Calculated properties

Cd2 Pt3 Si1 (R$\bar{3}$m, #166) by GGA-PBEsol → bulk modulus B$_0$ 180 GPa
KIO3 (Pmn21) by GGA-PBEsol → volume per atom 17.1 Å^3/atom; vs observed: KIO3 (P1): volume = 17.78 Å³/atom (diffraction)
ordered CdS$_{0.5}$Te$_{0.5}$ (P3m1, #156) by PET-OMAD-S (machine-learned potential) (remark: without LO-TO splitting) → top zone-centre optical mode 256 cm⁻¹
BaAuCuZn (R3m) by r²SCAN → (ρλ)_ab 11.48 10⁻¹⁶ Ω m², ρλ figure of merit for c-axis transport 25.77 10⁻¹⁶ Ω m²
HfV2SSe5 (P3m1) by rVV10 → magnetization M 0.23 Bohr magnetons per atom
chalcopyrite ZnGeAs$_2$ (I$\bar{4}$2d, #122) by PBEsol on HSE06 bands + spin-orbit coupling → 300 K electron mobility averaged over x, y and z 16300 cm² V⁻¹ s⁻¹, mobility of electrons within the basal plane at T = 300 K 15770 cm² V⁻¹ s⁻¹, electron mobility along the c axis at 300 K 17370 cm² V⁻¹ s⁻¹, hole mobility μ$_h$ at 300 K (averaged over directions) 781.8 cm² V⁻¹ s⁻¹, hole mobility perpendicular to the c axis at 300 K 652.0 cm² V⁻¹ s⁻¹, mobility of holes in the c direction at 300 K 1041 cm² V⁻¹ s⁻¹; vs observed: hole mobility = 55 cm²/(V s) (295 K), hole mobility = 23 cm²/(V s) (4e+18 carriers per cm³, p-type)
Mn4 Sc1 Ti1 (F$\bar{4}$3m, #216), -3% biaxial strain in the (111) plane, other dimensions held by GGA-PBEsol (remark: without LO-TO splitting) → top zone-centre optical mode 422 cm⁻¹
C1 Ge3 Hf1 Si3 (Pmm2, #25) by LDA → volume per atom 19.1 Å^3/atom
Ba1 Mg1 Pd2 Zn2 (P$\bar{3}$m1, #164), +1% biaxial strain in the (11-20) plane by PET-OMat-S (machine-learned potential) → strain energy E$_s$ 1.051 meV per atom, mean in-plane stress σ$_∥$ (positive = tensile) 0.748 GPa
Br6 Cd1 Sn1 (R$\bar{3}$, #148) by r²SCAN+rVV10 → effective mass of electrons 0.33 m0
γ-MoC, +1% biaxial strain in the (10-10) plane by HSE → density of states within about 0.2 eV of the Fermi energy 0.154 states/eV per atom, avg. Fermi velocity v$_F$ 6.222 10⁵ m/s, strain energy E$_s$ 4.862 meV per atom, mean in-plane stress σ$_∥$ (positive = tensile) 7.958 GPa
ordered Cd$_{0.25}$Zn$_{0.75}$Se$_{0.5}$Te$_{0.5}$ (Pm, #6), -3.6% biaxial strain in the (010) plane, other dimensions held by HSE → avg. NN distance r$_{NN}$ 2.478 angstrom, shortest Se–neighbor distance in the first coordination shell 2.401 angstrom, maximum distance from Se to its first-shell neighbors 2.607 angstrom
As1 Cd1 Cs1 (P4/nmm, #129) by GGA-PBEsol → shear modulus (VRH average) 14.10 GPa, VRH-averaged elastic modulus E 34.43 GPa, elastic modulus C$_{11}$ 55.74 GPa, elastic modulus C$_{12}$ 9.24 GPa, elastic modulus C$_{13}$ 11.45 GPa
Mg2In2BrCl5 (I4/mmm) by GGA-PBEsol → effective mass of electrons 0.36 m0
Ac1 F6 Ga1 (R$\bar{3}$m, #166), at 16 GPa by r²SCAN50 → calculated direct band gap 13.64 eV
Ga2 Se1 Y2 (R$\bar{3}$m, #166) by GGA-PBEsol → bulk modulus B$_0$ 80 GPa
CdZnTe2 (Pmc21) by PBE0 → calculated band gap 2.47 eV
B2 ZnMn (Pm-3m), on the lattice of TaMn by SCAN+rVV10 → density of states within about 0.2 eV of the Fermi energy 0.531 states/eV per atom, avg. Fermi velocity v$_F$ 5.714 10⁵ m/s, electron spin polarization in an energy window around E$_F$ -46.26 %, largest local magnetic moment (spin contribution) 3.779 μ_B; vs observed: unstrained Mn0.50Zn0.50 (alloy, β1, CsCl type, Pm-3m): ordered moment = 3.4 μB (for Mn, canted, total Mn moment, neutron diffraction)
SrCaPt2Ga (Imm2) by SCAN+rVV10 → volume per atom 21.8 Å^3/atom
Au2 Br6 Ru1 (R$\bar{3}$, #148) by PBEsol+DMFT → largest local d moment surviving at long times in the paramagnet 0.161 μ_B, largest unscreened (instantaneous) d-shell local moment 1.264 μ_B, m*/m$_{band}$ 1.036
Ce1 Fe1 Ge3 (I4mm, #107), at 5 GPa by r²SCAN → lowest ω$_{opt}$(Γ) (< 0 if imaginary) 110.3 cm⁻¹
Cu2 In2 Mg1 S5 (Cm, #8), +4.5% biaxial strain in the (010) plane, other dimensions held by GGA-PBEsol (remark: without LO-TO splitting) → top zone-centre optical mode 323 cm⁻¹
Ca1 Ge1 Sr1 (F$\bar{4}$3m, #216) by r²SCAN → hole eff. mass (directional harmonic avg.) 0.629 m0
Al1 H2 K1 (Cmcm, #63) by RS-DDH → calculated band gap 2.17 eV
Al2 Fe6 Ga3 V1 (Immm, #71) by r²SCAN (remark: doubtful: it relaxed to a cell whose proportions differ from the given one's by over 8%) → magnetization M 0.95 Bohr magnetons per atom
ordered Sc$_{0.5}$Al$_{0.5}$N (P$\bar{4}$m2, #115), at 3 GPa by PET-MAD-S 1.6 (machine-learned potential) → volume per atom 12.2 Å^3/atom
ordered ZnS$_{0.25}$Se$_{0.75}$ (P3m1, #156), -0.5% biaxial strain in the (0001) plane by GGA-PBEsol → calculated direct band gap 1.343 eV
LaAgIn3 (I4mm) by rVV10 → density of states within about 0.2 eV of the Fermi energy 0.303 states/eV per atom
Al3 Hf2 Ru1 (R$\bar{3}$m, #166) by GGA-PBEsol → ΔE$_f$ -0.56 eV per atom
Bi1 Na2 O4 Y1 (P2/m, #10), at 5 GPa by r²SCAN → volume per atom 13.6 Å^3/atom
AuCuGa (P3m1) by r²SCAN+SOC (remark: doubtful: it includes the strain energy of another functional's geometry) → ΔE$_f$ -0.05 eV per atom
tetragonal PbO, -1.5% uniaxial strain along [001] by LDA → strain energy E$_s$ 0.264 meV per atom, uniaxial stress (+ tensile, − compressive) -0.309 GPa